DFT (PBEsol) predicts that CaAl2Si2 (P-3m1) (on the lattice of SrAl2Si2) (remark: doubtful) has a resistivity from phonons at 300 K (in the basal plane) of 51.30 μΩ cm, a resistivity from phonons at 300 K (along c) of 157.5 μΩ cm, an electron-phonon coupling constant λ of 0.190 and an electrons' mean free path at 300 K of 13.94 nm. DFT (PBEsol) gives RhO2 (P4_2/mnm) (external pressure of 3 GPa) a resistivity from phonons at 300 K (in the basal plane) of 9.097 μΩ cm, a resistivity from phonons at 300 K (along c) of 12.02 μΩ cm, an electron-phonon coupling constant λ of 0.171 and an electrons' mean free path at 300 K of 12.28 nm. When RhO2 (P42/mnm) is measured, the resistivity is 80 μΩ cm (film, 295 K). DFT (PBEsol) predicts that B11 TiAg has a resistivity from phonons at 300 K (in the basal plane) of 9.691 μΩ cm, a resistivity from phonons at 300 K (along c) of 16.82 μΩ cm, an electron-phonon coupling constant λ of 0.176 and an electrons' mean free path at 300 K of 17.75 nm. r2SCAN meta-GGA predicts that AgAu3 (P-3m1) has a resistivity from phonons at 300 K (in the basal plane) of 2.842 μΩ cm, a resistivity from phonons at 300 K (along c) of 4.695 μΩ cm, an electron-phonon coupling constant λ of 0.221 and an electrons' mean free path at 300 K of 28.75 nm. DFT (PBEsol) gives Zr2Ni (I4/mcm) (at 3 GPa) a resistivity from phonons at 300 K (in the basal plane) of 59.70 μΩ cm, a resistivity from phonons at 300 K (along c) of 65.83 μΩ cm and an electrons' mean free path at 300 K of 2.443 nm. DFT (PBEsol) gives hcp Zn (P63/mmc) (remark: doubtful) a resistivity from phonons at 300 K (in the basal plane) of 6.799 μΩ cm. Experimentally, it has a resistivity of 5.9 μΩ cm (hexagonal, single crystal, in the basal plane, 298 K). r2SCAN meta-GGA predicts that delta′-NbN (P63/mmc) (+2.4% biaxial strain in the (0001) plane) has a resistivity from phonons at 300 K (in the basal plane) of 20.84 μΩ cm, a resistivity from phonons at 300 K (along c) of 16.30 μΩ cm, an electron-phonon coupling constant λ of 0.219 and an electrons' mean free path at 300 K of 12.90 nm. In the lab, unstrained NbN (cubic, Fm-3m) shows a resistivity of 58 μΩ cm. In the lab, unstrained NbN (phase not stated) shows a resistivity of 60 μΩ cm (293 K) and an electron–phonon coupling constant of 0.95 (femtosecond pump-probe reflectivity). DFT (PBEsol) predicts that ordered Nb0.5Ta0.5Co3 (P-6m2) has a resistivity from phonons at 300 K (in the basal plane) of 13.17 μΩ cm, a resistivity from phonons at 300 K (along c) of 9.820 μΩ cm, an electron-phonon coupling constant λ of 0.201 and an electrons' mean free path at 300 K of 8.959 nm. r2SCAN meta-GGA predicts that epsilon-ZrH2 has a resistivity from phonons at 300 K (in the basal plane) of 14.70 μΩ cm, a resistivity from phonons at 300 K (along c) of 14.52 μΩ cm, an electron-phonon coupling constant λ of 0.212 and an electrons' mean free path at 300 K of 14.55 nm. r2SCAN meta-GGA predicts that SrAl4 (I4/mmm) has a resistivity from phonons at 300 K (in the basal plane) of 17.68 μΩ cm, a resistivity from phonons at 300 K (along c) of 63.34 μΩ cm, an electron-phonon coupling constant λ of 0.363 and an electrons' mean free path at 300 K of 10.60 nm. r2SCAN meta-GGA gives AlB2-type ScB2 (P6/mmm) a resistivity from phonons at 300 K (in the basal plane) of 8.488 μΩ cm, a resistivity from phonons at 300 K (along c) of 9.381 μΩ cm, an electron-phonon coupling constant λ of 0.320 and an electrons' mean free path at 300 K of 13.45 nm. In the lab, ScB2 (P6/mmm) shows a resistivity of 55 μΩ cm (293 K, approximate, read from a figure). DFT (PBEsol) gives VB2 (P6/mmm) (cell parameters taken from TaB2) a resistivity from phonons at 300 K (in the basal plane) of 27.00 μΩ cm, a resistivity from phonons at 300 K (along c) of 20.75 μΩ cm, an electron-phonon coupling constant λ of 0.602 and an electrons' mean free path at 300 K of 3.295 nm. When unstrained VB2 (P6/mmm) is measured, the resistivity is 23 μΩ cm (298 K) and the resistivity is 22.7 μΩ cm (298 K, probably sintered sample).